Benchmark for C20H14F4N4O2 (P-1)

Volume. Calculations give 9.16 Å³/atom with r2SCAN+rVV10. Experiment gives 9.51 Å³/atom (291 K, diffraction).